* cubic ordered Hf0.25Ti0.75N (Pm-3m), (100) surface, sites: 1: RPA, on RPBE's structures RPA adsorption energy of H -0.15 eV
* rhombohedral CuGeAsS (R3m): hybrid DFT (HSE06) net magnetic moment μ 0.00 μB per atom
* tetragonal Cu4In3Si4BS16 (P-4): DFT (r2SCAN) mass density 3.57 g/cm³, energy above the convex hull of competing phases 40 meV atom⁻¹, cohesive energy 4.02 eV atom⁻¹
* CdGa2O4 (Pnma): hybrid DFT (HSE06) calculated direct band gap 3.28 eV, mass density 7.34 g/cm³ [observed: CdGa2O4 (Fd-3m): band gap 3.5 eV (powder, diffuse reflectance); CdGa2O4 (spinel, Fd-3m): density 6.62 g/cm³ (X-ray density)]
* monoclinic Sc2MoO6 (P2/c): DFT (r2SCAN) shear modulus μ 75 GPa, elastic modulus (E) 198 GPa
* rhombohedral Sc15Pd4Al5 (R3m): DFT (r2SCAN) (remark: the magnetic order is undecided) net magnetic moment μ 0.04 μB per atom
* tetragonal Ba8ScHf3Ta4O24 (P4/mmm), V_O⁰ center, O-rich: DFT (r2SCAN) energy of formation 6.82 eV
* orthorhombic Cu(HCO3)(NO3) (Pmn21): r²SCAN+U+rVV10 calculated bandgap energy 2.32 eV
* tetragonal SrY11Zn2S10 (P4/nmm): DFT (r2SCAN) V/N 22.2 A^3/atom
* triclinic Mn12CP23 (P1): DFT (r2SCAN) (remark: the magnetic order is undecided) largest atomic magnetic moment 2.73 μB, magnetisation μ_0M 0.00 T, absolute spin polarisation at the Fermi level 0.00 %, lowest energy among non-FM spin configurations, referenced to FM -79 meV per magnetic atom
* orthorhombic calcium zirconium trioxide, (100) surface: DFT (r2SCAN) r2SCAN molecular adsorption energy of H2 -0.09 eV
* orthorhombic OsTe2 (osmium ditelluride) (Pnnm): r²SCAN+rVV10 V/N 23.0 A^3/atom [observed: OsTe2 (Pa-3): volume 21.81 Å³/atom (diffraction)]
* XA-type Fe2CoSi, (110) surface: DFT (r2SCAN) work function Φ 4.78 eV
* trigonal CuZn2InO4 (P-3m1): DFT (r2SCAN) mass density 6.11 g/cm³, energy above the convex hull of competing phases 0 meV atom⁻¹, cohesive energy 4.07 eV atom⁻¹
* Ti3V2Si3 (P63/mcm): DFT-PBEsol average formation energy E_f for a vacancy set 2.78 eV
* monoclinic NaCaPbBiMn6O16 (Pm): r²SCAN+U+rVV10 V/N 11.9 A^3/atom
* tetragonal Fe2VAl (P4/mmm): DFT (r2SCAN) mass density 6.96 g/cm³, energy above the convex hull of competing phases 19 meV atom⁻¹, cohesive energy 4.64 eV atom⁻¹
* triclinic Cs2Sb2TeSe3 (P-1): r²SCAN+rVV10 shear modulus μ 8 GPa, elastic modulus (E) 21 GPa
* triclinic BiTcO5 (P-1): rev-vdW-DF2 V/N 16.3 A^3/atom
* bastnäsite-(La) (lanthanum carbonate fluoride): DFT (r2SCAN) mass density 4.94 g/cm³, energy above the convex hull of competing phases -40 meV atom⁻¹, cohesive energy 6.44 eV atom⁻¹
* tetragonal CaYAlO4 (calcium yttrium aluminate) (I4mm): an estimate of Ce³⁺'s light (r²SCAN+U ΔSCF and a learned potential's force constants) estimated Stokes shift of the Ce³⁺ emission 0.48 eV, predicted full width at half maximum of each of the two Ce³⁺ emission sub-bands at 300 K 293 meV
* KPt2Sn (Pmmn): DFT (r2SCAN) formation enthalpy -0.36 eV atom⁻¹
* Y3InAs2Te2 (R3m): DFT (r2SCAN) net magnetic moment μ 0.00 μB per atom
* tetragonal LiNiAu6 (P4/mmm): DFT (r2SCAN) net magnetic moment μ 0.00 μB per atom
* Al5As3Se3 (Cm): hybrid DFT (HSE06) calculated bandgap energy 2.00 eV
* Pd2GaSn3 (R-3m): DFT (r2SCAN) formation enthalpy -0.36 eV atom⁻¹
* Nb2Re (I4/mmm): DFT (r2SCAN) formation enthalpy -0.29 eV atom⁻¹
* monoclinic Na6Mg3Si4Se12 (P2): r²SCAN+rVV10 formation enthalpy -1.10 eV atom⁻¹
* orthorhombic RbKHg2F6 (Pmc21): r²SCAN+rVV10 compression modulus 55 GPa
* MgSi2B12 (Aem2): DFT (r2SCAN) formation enthalpy -0.12 eV atom⁻¹
* rhombohedral CsNi3FeO8 (R-3m): r²SCAN+U formation enthalpy -1.08 eV atom⁻¹
* Ni18TlAl12Te2 (P4/mmm): DFT (r2SCAN) shear modulus μ 44 GPa, elastic modulus (E) 115 GPa